Calculated properties

Compound & Symmetry & Case & experiment & Method & Remark & Cell volume per atom [A^3/atom] \\
\hline
L11 CuNi & - & uniaxially strained by -0.8% along [1$\bar{1}$00] & - & EAM (force field) & - & 11 \\
MoWS$_4$ & P$\bar{6}$m2 & uniaxially strained by +2.4% along [0001] & - & GFN1-xTB (tight binding) & doubtful: it relaxed to a cell whose proportions differ from the given one's by over 8% & 18 \\
CuPt-ordered InGaAs2 & R3m & +0.5% uniaxial strain along [0001] & - & SevenNet-0+D3(BJ) (machine-learned potential) & - & 26 \\
SnSc$_2$CaO$_6$ & R$\bar{3}$ & - & - & SevenNet-l3i5 (machine-learned potential) & - & 14 \\
wurtzite MgSe & P63mc & - & - & PBEsol & - & 26 \\
NbTa$_5$C$_6$ & C2/m & uniaxially strained by +0.8% along [100] & - & r2SCAN & - & 11 \\
SiGe & P$\bar{6}$m2 & uniaxially strained by -0.8% along [11$\bar{2}$0] & - & Tersoff (force field) & - & 21 \\
GeSiCSn & Pmm2 & - & - & SevenNet-0 (machine-learned potential) & doubtful: it relaxed to a cell whose proportions differ from the given one's by over 8% & 18 \\
hafnium oxide & P6$_4$22 & pressure: 1 GPa & HfO2 (P21/c) at ambient pressure: volume = 11.53 Å³/atom (diffraction) & PBE & doubtful: the cell's symmetry or starting geometry may have kept it from a lower structure & 25 \\
β-silicon nitride & P6$_3$/m & biaxially strained by -1.2% in the (0001) plane & unstrained Si3N4 (P63/m): volume = 10.39 Å³/atom (200 K, diffraction) & GFN1-xTB (tight binding) & - & 11 \\
magnesite (magnesium carbonate) & - & biaxially strained by +2% in the (0001) plane & unstrained MgCO3 (R-3c): volume = 9.29 Å³/atom (diffraction) & PBE & - & 10 \\
GeSiO4 & Cmmm & - & - & rigid-ion Morse (force field) & - & 9 \\
W$_2$GeSi$_3$ & Cmmm & - & - & SevenNet-0 (machine-learned potential) & - & 14 \\
Cd$_4$CBr$_4$ & I4/mmm & - & - & r2SCAN & - & 22 \\
CdMgSe$_2$ & P3m1 & - & - & LDA & - & 26 \\
CdGeAs$_4$P$_2$ & P$\bar{6}$m2 & - & - & PBE & - & 20 \\
SbGaSe$_2$Te & R3m & - & - & PBE+D3(BJ) & - & 26 \\
Na$_4$SiGeO$_6$ & Cm & pressure: 3 GPa & - & PET-OMat-S (machine-learned potential) & - & 13 \\
AuNbSr$_2$O$_6$ & Fm$\bar{3}$m & - & - & PBE & - & 14 \\
Cr$_3$Mo$_3$Ge$_2$ & R32 & - & - & PBEsol & - & 13 \\
GaAlNAs & P3m1 & +1.6% biaxial strain in the (0001) plane & - & PET-MAD-S 1.6 (machine-learned potential) & - & 16 \\
Ti2AuCuSi4 & P-4m2 & at 15 GPa & - & r2SCAN & - & 13 \\
manganese disulfide & Fd$\bar{3}$m & ferromagnetic (001) sheets with alternating magnetization & MnS2 (Pa-3): volume = 18.76 Å³/atom (diffraction) & PBEsol & - & 17 \\
NiCuSeTe & R3m & - & - & PET-MAD-S 1.6 (machine-learned potential) & - & 18 \\
RuMnAs & P$\bar{6}$2m & biaxially strained by -3% in the (0001) plane & unstrained RuMnAs (P-62m): volume = 14.76 Å³/atom (diffraction) & LAK & - & 15 \\
barium iron niobate & P4/mmm & biaxially strained by -1% in the (110) plane & - & PBEsol & not the ground state & 13 \\
Ag3AsS3 & C2/c & - & volume = 21.45 Å³/atom (diffraction) & r2SCAN & - & 22 \\
NbTaC$_2$ & P4/mmm & - & - & r2SCAN & - & 11 \\
Nb$_2$ZrHfN$_4$ & Pmm2 & biaxially strained by +2% in the (001) plane & - & r2SCAN & - & 12 \\
Ni$_2$Zr$_3$RuSi$_3$ & P3m1 & - & - & r2SCAN+rVV10 & - & 17 \\
Ga$_5$AlP$_6$ & Cm & - & - & PET-OMAD-S (machine-learned potential) & - & 20 \\
Ti$_2$CuLaO$_6$ & P4/mmm & - & - & PBE & - & 12 \\